Simulation summary

1. trigonal CdFeInS$_4$ (No. 156): r2SCAN volume 23.4 Å³ per atom
2. tetragonal Ho$_5$O$_5$BrCl$_4$ (No. 130): r2SCAN+rVV10 formation energy -3.47 eV per atom
3. triclinic Fe$_2$OBr$_4$ (No. 2): r2SCAN+U+rVV10 net magnetic moment 0.00 μB per atom
4. cubic Lu$_3$PbB (No. 221): r2SCAN bulk modulus 74 GPa
5. orthorhombic sodium plumbate (No. 71): r2SCAN formation energy -1.44 eV per atom [experimental value: Na2PbO3 (phase not stated): formation enthalpy -205 kcal/mol, or -1.48 eV/atom (298 K)]
6. orthorhombic potassium tetraselenoantimonate (No. 36): PBE net magnetic moment 0.00 μB per atom
7. cubic Ca$_7$Ge (No. 225): r2SCAN density 2.00 g/cm³, energy above competing phases 280 meV/atom, cohesive energy 2.30 eV/atom, states at Fermi level 1.10 per eV per atom
8. rhombohedral NbV$_3$O$_6$ (No. 155): r2SCAN+U theoretical band gap 0.90 eV
9. NaCl-type holmium bismuthide: HSE06 (remark: 4f levels left out) theoretical band gap 0.00 eV [experimental value: band gap 0 eV (metallic, no gap)]
10. trigonal lanthanum oxyselenide (No. 164): G0W0 with the Bethe-Salpeter equation (from r2SCAN) theoretical binding energy of the exciton that the optical gap counts 0.31 eV
11. monoclinic Cs$_2$LiV$_3$N$_6$ (No. 5): a learned potential, on a structure that the potential relaxed and DFT didn't volume by a learned potential, on a structure that it relaxed and DFT didn't 16.08 Å³ per atom, formation energy by a learned potential, on a structure that it relaxed and DFT didn't -0.599 eV per atom, energy above rivals by a learned potential, on a structure that it relaxed and DFT didn't 168 meV per atom
12. rhombohedral NaHfON (No. 166): r2SCAN+rVV10 net magnetic moment 0.00 μB per atom
13. Cs2InCl5 (Cmcm): PBE0 band gap by PBE0 4.99 eV
14. Rb2CuFeCl6 (P-3m1): r2SCAN+rVV10 (remark: the magnetic order is undecided) largest atomic moment 3.84 μB, magnetisation 0.00 T, lead of parallel spins over the best other order -4 meV per magnetic atom
15. monoclinic magnesium metaborate (No. 7): r2SCAN density 3.13 g/cm³, cohesive energy 6.33 eV/atom
16. orthorhombic ScPt$_2$Al (No. 51): r2SCAN density 12.09 g/cm³, energy above competing phases 64 meV/atom, cohesive energy 5.94 eV/atom, states at Fermi level 0.36 per eV per atom
17. zinc-blende cobalt(II) oxide: r2SCAN+rVV10 formation energy -1.13 eV per atom [experimental value: CoO (cubic, Fm-3m): formation enthalpy -239.3 kJ/mol, or -1.24 eV/atom (298 K)]
18. triclinic LiGdCuI$_5$ (No. 2): r2SCAN density 4.80 g/cm³, energy above competing phases 31 meV/atom, cohesive energy 3.15 eV/atom
19. MnFeSe2 (P-4m2): r2SCAN density 4.45 g/cm³, cohesive energy 3.66 eV/atom
20. orthorhombic CeWFeB$_6$ (No. 44): r2SCAN formation energy -0.49 eV per atom
21. BaFeO3 (R3m): PBE+U largest atomic moment 3.66 μB, magnetisation 0.26 T, lead of parallel spins over the best other order -84 meV per magnetic atom [experimental value: BaFeO3 (cubic perovskite, Pm-3m): saturation moment per atom 0.7 μB (powder, in a saturating field, magnetisation)]
22. monoclinic C$_3$NCl (No. 11): r2SCAN+D4 formation energy 0.68 eV per atom
23. LaSn2 (P6/mmm): PBE density 6.79 g/cm³, energy above competing phases 158 meV/atom, cohesive energy 4.05 eV/atom, states at Fermi level 0.69 per eV per atom
24. orthorhombic CsLi$_2$Bi (No. 59): HSEsol formation energy -0.60 eV per atom
25. MgFeMoO4 (Imma): r2SCAN+U formation energy -2.16 eV per atom
26. α-Sr2VO4 (I4/mmm): r2SCAN+rVV10 shear modulus 82 GPa, Young's modulus 208 GPa
27. K2PtCl6-type thallium zirconium chloride: HSEsol volume 27.4 Å³ per atom
28. monoclinic PtICl (No. 7): r2SCAN+rVV10 volume 26.9 Å³ per atom
29. monoclinic iron(II) oxide (No. 15): HSE06 band gap by HSE06 2.25 eV
30. BaFeS2 (C2/c): r2SCAN+rVV10 shear modulus 21.4 GPa, Young's modulus 55.8 GPa
31. LiCuGa2O4 (Pc): r2SCANh theoretical least direct gap 1.17 eV, density 5.08 g/cm³, energy above competing phases 87 meV/atom
32. hexagonal KVBr$_3$ (No. 194): r2SCAN+rVV10 largest atomic moment 2.47 μB, magnetisation 0.00 T, lead of parallel spins over the best other order -134 meV per magnetic atom